Q: What does DFT (r2SCAN) give for Bi2 Pt1 Ti4 [I4/mcm, tetragonal]?
A: The Curie point temperature is 233 K, the mean-field ordering temperature is 402 K, the Curie–Weiss θ is 402 K, the Dsw is 153 meV Å² and the exchange stiffness constant is 1.7 pJ/m.

Task: estimate the r2SCAN + SOC result for Ti2MoCo6Ni3 [R3m].
Answer: magnetic anisotropy constant K -0.13 MJ/m³ and magnetocrystalline anisotropy energy -0.019 meV per magnetic atom

Q: What does r2SCAN+rVV10 with HSE06 band edges give for 1L PbI2/Mo (100) (remark: the sheet didn't stay whole; this method failed a lab check: a barrier's change between two contacts, against spectra)?
A: The electron Schottky barrier is 1.107 eV.

Task: estimate the DFT (r2SCAN) result for NbAuGaAl [Pmmm].
Answer: modulus of the gold nuclear quadrupole coupling e²Qq/h 374 MHz and highest zero-field quadrupole resonance frequency of the Au nuclei 191 MHz

Task: estimate the DFT (r2SCAN) result for the 197Au Mössbauer effect in Au2 Ba2 Mg1 [Ibam, orthorhombic].
Answer: nuclear quadrupole splitting of Au 2.22 mm/s, principal component of the electric field gradient at the gold site 20.2 ×10²¹ V/m² and quadrupole asymmetry parameter for gold 0.47

Q: What does DFT (r2SCAN) give for Au1 C2 Zn1 Zr4 [P-6m2, hexagonal]?
A: The principal component of the electric field gradient at the carbon site is 0.07 ×10²¹ V/m².

Q: What does DFT (r2SCAN) give for B2 Gd1 Ir2 [Fddd, orthorhombic]?
A: The modulus of the iridium nuclear quadrupole coupling e²Qq/h is 462 MHz and the highest zero-field quadrupole resonance frequency of the Ir nuclei is 232 MHz.

Q: What does r2SCAN + SOC give for Al1 Mn1 Ni14 [P4/mmm, tetragonal]?
A: The manganese orbital moment m_orb for S ∥ c is 0.013 Bohr magnetons and the μ_orb of Mn (spins ∥ a) is 0.016 Bohr magnetons.

Task: estimate the DFT (r2SCAN) result for Mg1 Pt6 Ta1 [P4/mmm, tetragonal].
Answer: CIE 1976 a* coordinate 1

Q: What does r2SCAN with HSE06 band edges give for a missing hydrogen atom in CdSO4·H2O [P2_1/c, monoclinic] (site 4e at 0.43 0.07 0.3)?
A: The donor level (0/+) above Ev is 0.96 eV, the donor level (0/+) below Ec is 4.66 eV, the acceptor level (-/0) above Ev is 1.69 eV and the acceptor level (-/0) below Ec is 3.94 eV.

When SrRuO3 (Pnma) is measured, the spin stiffness is 94.2 meV Å² (at 10 K, by inelastic neutron scattering, on coaligned single crystals).
Task: estimate the DFT (r2SCAN) result for monostrontium ruthenate [R-3c, rhombohedral].
Answer: Dsw 504 meV Å² and exchange stiffness constant 6.6 pJ/m

Task: estimate the DFT (r2SCAN) result for Au1 Si1 Sr1 [P2_13, cubic].
Answer: principal component of the electric field gradient at the gold site 35.8 ×10²¹ V/m² and quadrupole asymmetry parameter for gold 0.00